{"formula": "GeSiCSn", "sg": "No. 6", "case": "neutral germanium-site vacancy (V_Ge) (next to 3 Si and 1 Sn), 32-atom cell, from the pure elements", "xc": "HSE06", "remark": "doubtful: it includes the strain energy of another functional's geometry", "defect formation energy [eV]": 1.91}
{"formula": "CoAsS", "sg": "Pmn21", "case": "(010) surface, 4.5 Å film", "xc": "HISS", "remark": "doubtful: this k-mesh is coarse for a metal", "electron work function [eV]": 4.85}
{"formula": "Ti2InAl", "sg": "No. 123", "xc": "PBEsol", "density of states within about 0.4 eV of the Fermi energy [states/eV per atom]": 0.826}
{"formula": "(110)-oriented Pb2SSe surface", "sg": "No. 141", "case": "10.6 Å film", "expt.": "bulk PbS0.5Se0.5 (alloy, Fm-3m): band gap 0.33 eV (300 K)", "xc": "HSE06", "calculated direct gap Eg,dir [eV]": 0.529}
{"formula": "(11-20)-oriented TiCu2Al4 surface", "sg": "No. 160", "case": "4.2 Å film", "xc": "rev-vdW-DF2", "density of states within about 0.2 eV of the Fermi energy [states/eV per atom]": 0.681}
{"formula": "MnNiS4", "sg": "C2/m", "xc": "PET-OMat-S (machine-learned potential)", "remark": "doubtful: it includes the strain energy of another functional's geometry", "formation energy [eV/atom]": -0.37}
{"formula": "(11-20)-oriented SrCuAs surface", "sg": "No. 194", "case": "4.2 Å film", "xc": "PBEsol", "CBM depth below vacuum [eV]": 2.69}
{"formula": "(010)-oriented SrNi2Ga2 surface", "sg": "No. 70", "case": "7.8 Å film", "xc": "PBEsol", "electron work function [eV]": 3.58}
{"formula": "HfZr2TaSe8", "sg": "No. 12", "case": "neutral zirconium self-interstitial (Zr_i), 24-atom cell, from the pure elements", "xc": "BEEF-vdW", "remark": "doubtful: it includes the strain energy of another functional's geometry", "defect formation energy [eV]": -1.29}
{"formula": "YSn", "sg": "P21/m", "xc": "HSE06", "θD^el [K]": 271.6}
{"formula": "MgTi2CuZn2CdSi2", "sg": "Amm2", "xc": "r²SCAN", "density of states within about 0.4 eV of the Fermi energy [states/eV per atom]": 0.492, "formation energy referenced to the Amm2 phases of Mg3CuZn2CdSi2 and Ti3CuZn2CdSi2 [meV per atom]": -24.28}
{"formula": "Cd5ZnSe6", "sg": "P31m", "case": "(10-10) surface, 19.1 Å film", "xc": "r²SCAN", "surface energy σ [J m⁻²]": 0.33}
{"formula": "ScRhCoIn", "sg": "No. 216", "xc": "r²SCAN+rVV10", "density of states within about 0.2 eV of the Fermi energy [states/eV per atom]": 0.253, "average electron speed at the Fermi level [10⁵ m/s]": 3.745}
{"formula": "Rh3Ni2CuAl6", "sg": "C2/m", "xc": "HSE06", "remark": "doubtful: it includes the strain energy of another functional's geometry", "formation energy [eV/atom]": -0.92}
{"formula": "SnGe2N4", "sg": "No. 122", "case": "neutral nitrogen-site vacancy (V_N), 28-atom cell, from the pure elements", "xc": "r²SCAN+rVV10", "defect formation energy [eV]": 2.12}
{"formula": "CaSn2Te3", "case": "(001) film, about 13 Å thick ({110} on the underlying cubic axes)", "xc": "r²SCAN", "IP [eV]": 4.82}
{"formula": "Li4CaSb2", "sg": "R-3m", "xc": "SCAN0", "calculated widest band gap in the vicinity of the Fermi level [eV]": 2.210, "calculated HOMO-LUMO gap [eV]": 2.210}
{"formula": "Hf2Cu2Ga", "sg": "P4/mbm", "case": "Sn substituting for Ga, 1 in 6", "xc": "HSE06", "remark": "doubtful: it includes the strain energy of another functional's geometry", "substitution energy [eV]": -0.20}
{"formula": "GaAl2P2Sb", "sg": "No. 8", "xc": "HSE12s+SOC", "calculated band gap [eV]": 1.40}
{"formula": "BaNiO2", "sg": "Cmcm", "case": "(100) surface, 5.6 Å film", "xc": "r²SCAN", "IP [eV]": 2.45}
{"formula": "GaAl5P4As2", "sg": "No. 8", "case": "neutral arsenic-site vacancy (V_As) (next to 2 Al and 2 Ga), 36-atom cell, from the pure elements", "xc": "LDA", "remark": "doubtful: it includes the strain energy of another functional's geometry", "defect formation energy [eV]": 3.49}
{"formula": "(110)-oriented TiAuAl surface", "sg": "No. 107", "case": "6.2 Å film", "xc": "AM05", "density of states within about 0.2 eV of the Fermi energy [states/eV per atom]": 0.964}
{"formula": "Ru5Si3", "sg": "No. 55", "case": "germanium dopant on a silicon site (Ge_Si) (8-fold site), 1 in 12", "xc": "rev-vdW-DF2", "density of states within about 0.4 eV of the Fermi energy [states/eV per atom]": 0.802}
{"formula": "Pb4Cd2SnTe7", "sg": "No. 8", "case": "neutral tellurium-site vacancy (V_Te) (site 7 of 7), 42-atom cell, from the pure elements", "xc": "PBEsol", "defect formation energy [eV]": 1.99}